DFT results

Compound & Space group & System & observed & Functional & Remark & Calculated Eg [eV] \\
\hline
In7GaSe5S3 & P3m1, no. 156 & at 4.5 GPa & - & r2SCANh & - & 1.4 \\
PbBi2S4 & R-3m, no. 166 & - & - & evGW@r2SCAN & - & 1.3 \\
baddeleyite TiO2 & - & +3% uniaxial strain along [010], other dimensions held & unstrained TiO2 (phase not stated): band gap = 3.2 eV & HSE06 & - & 3.9 \\
In2Ga3AlAs6 & C222, no. 21 & - & - & HSE06 & - & 1.1 \\
KAlSiO4 & I-4, no. 82 & -1.5% biaxial strain in the (001) plane, other dimensions held & - & HSE06 & - & 6.6 \\
InSbSe4 & P2/m, no. 10 & - & - & HSE06+D3(BJ) & - & 0.0 \\
Co2Pt4AuCu & P4mm, no. 99 & +3% biaxial strain in the (110) plane & - & r2SCAN & - & 0.0 \\
TiGa7 & Fm-3m, no. 225 & +1% biaxial strain in the (001) plane & - & HSE06 & - & 0.0 \\
RbYBiH & R3m, no. 160 & - & - & TASK & - & 2.9 \\
beta-quartz SiO2 & - & -2.4% uniaxial strain along [0001] & unstrained SiO2 (phase not stated): band gap = 9.0 eV (300 K) & M05-2X & - & 10.7 \\
La2Rh4FeBi3 & P-4m2, no. 115 & - & - & AM05 & not the ground state & 0.0 \\
KHCl2 & I4/mcm, no. 140 & - & - & r2SCAN+rVV10 & - & 6.3 \\
Al3B3Sb4As2 & P3m1, no. 156 & -2.4% biaxial strain in the (0001) plane & - & AM05 & - & 0.0 \\
HfZr3Pt4Pd8 & I4/mmm & - & - & r2SCAN+SOC & - & 0.0 \\
Zr2SiC & P6_3/mmc, no. 194 & - & - & r2SCAN+SOC & - & 0.0 \\
Cr3Si-type Nb3Rh & - & - & band gap = 0 eV (A15, a metal, no gap) & HSE06 & - & 0.0 \\
Cu2CrGaO4 & P-3m1, no. 164 & spins up-up-down & CuGa0.5Cr0.5O2 (alloy, rhombohedral delafossite, R-3m): optical gap = 3.2 eV (film, 10 K, UV-Vis transmittance) & r2SCANh & - & 2.5 \\
Ti2Cr6C4AsP3 & Cm, no. 8 & on the lattice of Ti2V6C4AsP3 & - & HSE06 & - & 0.0 \\
PtAsS & P2_13, no. 198 & on the lattice of PtSbS & - & WC & - & 0.0 \\
AgPtCu2 & P2/c, no. 13 & +2% biaxial strain in the (001) plane & - & PBEsol & - & 0.0 \\
IrSbTe & P2_13, no. 198 & +2% biaxial strain in the (111) plane, other dimensions held & - & r2SCANh & - & 1.4 \\
KAlSeTe & Cc & - & - & HSE06 & - & 3.4 \\
Ca2MgO2I2 & C2/m & - & - & r2SCAN & - & 4.1 \\
Cu2Ag3Sn & Cmmm & - & - & r2SCAN+SOC & - & 0.0 \\